Calculated properties

compound, symmetry, system, theory, calculated electronic band gap [eV], expt.
In6TeSSe4, "Cm, No. 8", biaxially strained by -2.4% in the (001) plane, optB88-vdW, 0.95, -
rutile titanium(IV) oxide, "P42/mnm, No. 136", -, DFT-r2SCAN, 2.21, "band gap = 3.0 eV (rutile, bulk)"
YTaO4, Cmmm, -, SCAN, 3.14, YTaO4 (phase not stated): optical gap = 5.1 eV (absorbance spectrum)
KTiH3, "Pm-3m, No. 221", at the lattice parameters of KVH3, DFT-PBE, 0.00, -
ScInO3, "R32, No. 155", biaxially strained by -1.5% in the (0001) plane, DFT-PBEsol, 3.01, -
Hf3GeO8, P-43m, "+2% biaxial strain in the (111) plane, other dimensions held", HSE06@PBE, 6.03, -
Ag2Se, Pn-3m, at 1.5 GPa, GLLB-SC, 3.03, Ag2Se (P212121) at ambient pressure: band gap = 0.07 eV (approximate)
Cs2CaH2Cl2, P4/mmm, on the lattice of Rb2CaH2Cl2, DFT-HSE06, 5.01, -
ZrSiC2, "P3m1, No. 156", [1-100] axis strained uniaxially by +3%, DFT (LDA), 0.76, -
Sn3C2Ge, P3m1, -, revPBE+D3(BJ), 0.00, -
SnSi5C6, "P3m1, No. 156", [11-20] axis strained uniaxially by -3%, HSE06@PBE, 1.15, -
YPbPS, P4/mmm, "-4.5% biaxial strain in the (001) plane, other dimensions held", PW91, 0.00, -
gold, "Fm-3m, No. 225", [001] axis strained uniaxially by -0.8%, DFT-PBEsol, 0.00, "unstrained Au (Fm-3m): band gap = 0 eV (a metal, no gap)"
InGaSe2, "R3m, No. 160", -, DFT-PBE, 0.34, -
Tl3SbTe3, R3m, -, DFT-PBE, 0.58, -
PbTi2SnO6, P4mm, +1.5% biaxial strain in the (110) plane, DFT-r2SCAN, 1.20, -
NaNbS2, "P63/mmc, No. 194", -, HSE06@PBE, 0.99, -
TiWAl6, "C2/m, No. 12", at the lattice parameters of TiWGa6, DFT-PBE, 0.00, -
Mg2CdZnO4, "C2, No. 5", -, PBE+D3(BJ), 1.87, -
MgCu2-type BaPd2, -, -, DFT-PBEsol, 0.00, -
AlGaO3, "R32, No. 155", -, HSE06@PBE, 5.85, "AlGaO3 (alloy, R-3c): band gap = 6.45 eV (film, XPS energy-loss onset)"
GeSiN2O, "P21, No. 4", [010] axis strained uniaxially by -2%, optB88-vdW, 3.77, -
LuTl3, "Pm-3m, No. 221", at the lattice parameters of LaTl3, WC, 0.00, -
WReSe2Te2, "P-6m2, No. 187", -, rev-vdW-DF2, 0.00, -
CsCl-type TaRu, -, -, LDA+SOC, 0.00, -
YAlO3, I4/mcm, -, B3LYP+D3(BJ)-ATM, 5.71, -
NaAg2BN2, "I4/mmm, No. 139", -, DFT-PBEsol, 0.00, -
W2SeTe3, "P-6m2, No. 187", -, DFT (LDA), 0.50, -
CsK3Cl4, Pm-3m, -, DFT-HSE06, 5.82, -
Ta2VN3, "Immm, No. 71", -, DFT-PBEsol, 0.00, -
La2TiCoO6, "Fm-3m, No. 225", 8 GPa, TPSS, 0.00, -
tetragonal La2CoO4, "I4/mmm, No. 139", "(110) plane strained biaxially by +2%, remaining dimensions unchanged", DFT-PBE, 0.00, -